First-principles data

Task: estimate the hybrid DFT (HSE06) result for In$_3$AsSb$_2$ in Imm2, #44 (+0.75% biaxial strain in the (001) plane).
Answer: computed minimum direct energy gap 0.236 eV

Task: estimate the LAK result for Mo$_2$S$_3$Se in Imm2, #44.
Answer: computed minimum direct energy gap 1.270 eV

Q: What does PBE0@PBE give for Mo2SSe2Te in P3m1?
A: The computed minimum direct energy gap is 1.989 eV.

Q: What does revTPSS give for LiLaSb$_2$O$_7$ in I$\bar{4}$m2, #119?
A: The computed minimum direct energy gap is 0.655 eV.

Task: estimate the hybrid DFT (HSE06) result for Ba2TiSnO6 in Fm-3m.
Answer: computed minimum direct energy gap 4.646 eV

Task: estimate the PBE0@PBE result for ZrSnS$_4$ in P3m1, #156.
Answer: computed minimum direct energy gap 3.145 eV

Q: What does GW (G₀W₀@PBE) give for diamond (C) (+2% biaxial strain in the (001) plane)?
A: The computed minimum direct energy gap is 6.867 eV.
When unstrained C (diamond, Fd-3m) is measured, the smallest direct gap is 7.3 eV (298 K).

Q: What does GW (G₀W₀@PBE) give for cubic perovskite LaAlO$_3$ (+1% biaxial strain in the (001) plane)?
A: The computed minimum direct energy gap is 4.821 eV.
As measured, unstrained LaAlO3 (R-3c) has a band gap of 5.6 eV (single crystal, optical measurement).

Task: estimate the GLLB-SC result for PbGe2Te3 in Immm.
Answer: computed minimum direct energy gap 0.950 eV

Task: estimate the hybrid DFT (HSE06) result for a sheet of SnI2 (on the lattice of PbI2).
Answer: computed minimum direct energy gap 3.100 eV

Task: estimate the GLLB-SC result for Ga$_2$AlP$_2$Sb in Imm2, #44 (-2.25% biaxial strain in the (001) plane).
Answer: computed minimum direct energy gap 1.470 eV

Q: What does mBJ give for AlN in Fm-3m?
A: The computed minimum direct energy gap is 6.378 eV.
As measured, AlN (F-43m) has a smallest direct gap of 5.93 eV (film, spectroscopic ellipsometry).

Task: estimate the GFN1-xTB (tight binding) result for GeSi2N4 in Pm (+1.6% uniaxial strain along [100], other dimensions held).
Answer: computed minimum direct energy gap 3.783 eV

Q: What does DFT (PBEsol) give for MgZnO$_2$ in Cm, #8?
A: The computed minimum direct energy gap is 1.867 eV.
In experiments on MgZnO2 (alloy, P63mc), the band gap is 4.5 eV (film).

Task: estimate the hybrid DFT (HSE06) result for In$_3$GaSe$_3$S in P3m1, #156 (-2.4% biaxial strain in the (0001) plane).
Answer: computed minimum direct energy gap 1.722 eV

Q: What does GW (G₀W₀@PBE) give for InGaN2 in P63mc (at 8 GPa)?
A: The computed minimum direct energy gap is 1.109 eV.
In experiments on In0.5Ga0.5N (alloy, wurtzite, P63mc), the band gap is 1.75 eV (film, 295 K, optical absorption).

Task: estimate the hybrid DFT (HSE06) result for KLaTi2O6 in Amm2 (+1% biaxial strain in the (001) plane, other dimensions held).
Answer: computed minimum direct energy gap 3.746 eV

Q: What does PBE0@PBE give for HfZrSi$_2$O$_8$ in I$\bar{4}$m2, #119?
A: The computed minimum direct energy gap is 8.172 eV.

Q: What does DFT (PBE) give for Ge$_2$As$_2$Te$_5$ in P$\bar{3}$m1, #164 (+2.4% biaxial strain in the (0001) plane) (remark: doubtful: the gap is so narrow that the bands may be crossed or inverted)?
A: The computed minimum direct energy gap is 0.322 eV.

Q: What does DFT (PBE) give for SrSnHfZrO6 in R3m?
A: The computed minimum direct energy gap is 3.436 eV.

Q: What does DFT (PBEsol) give for Pb3Zr2Se7 in I4/mmm (on the lattice of Pb3Zr2Te7)?
A: The computed minimum direct energy gap is 0.485 eV.

Task: estimate the DFT (PBEsol) result for rock salt SrSe in Fm$\bar{3}$m, #225.
Answer: computed minimum direct energy gap 2.621 eV
Experimentally, SrSe (Fm-3m) has a smallest direct gap of 4.47 eV (NaCl type, single crystal, 2 K, direct gap at X point).

Task: estimate the PW91 result for a 2D sheet of InGaS$_2$ (+3% biaxial strain in its plane).
Answer: computed minimum direct energy gap 1.589 eV

Task: estimate the DFT (PBE) result for Sn$_3$GeTe$_4$ in R3m, #160 (remark: doubtful: the gap is so narrow that the bands may be crossed or inverted).
Answer: computed minimum direct energy gap 0.085 eV

Task: estimate the DFT (PBEsol) result for Al$_3$As$_2$Sb in Cm, #8 (+3% biaxial strain in the (001) plane).
Answer: computed minimum direct energy gap 1.096 eV

Task: estimate the TPSS result for Ti$_2$Si$_3$C$_5$ in R3m, #160 (-0.8% uniaxial strain along [1-100]).
Answer: computed minimum direct energy gap 1.022 eV

Q: What does PBE0 give for In$_4$AlP$_2$Sb$_3$ in Imm2, #44 (-0.5% biaxial strain in the (001) plane)?
A: The computed minimum direct energy gap is 1.196 eV.

Q: What does PBE0 give for TlAlSb$_2$ in P$\bar{4}$m2, #115 (+1.5% shear strain between [100] and [001]) (remark: doubtful: the k-mesh, or the interpolation on it, may be too coarse)?
A: The computed minimum direct energy gap is 0.905 eV.

Q: What does PBE+D3(BJ) give for ZnHgH$_3$F in Amm2, #38?
A: The computed minimum direct energy gap is 1.937 eV.

Task: estimate the DFT (PBEsol) result for BaSrO2 in P4/mmm (at 3 GPa).
Answer: computed minimum direct energy gap 1.923 eV

Q: What does hybrid DFT (HSE06) give for Ga$_4$P$_3$Sb in Amm2, #38 (on the lattice of Ga4P3As)?
A: The computed minimum direct energy gap is 1.114 eV.

Task: estimate the GW (G₀W₀@PBE) result for Sc$_2$GaAlN$_4$ in P4/mmm, #123.
Answer: computed minimum direct energy gap 1.726 eV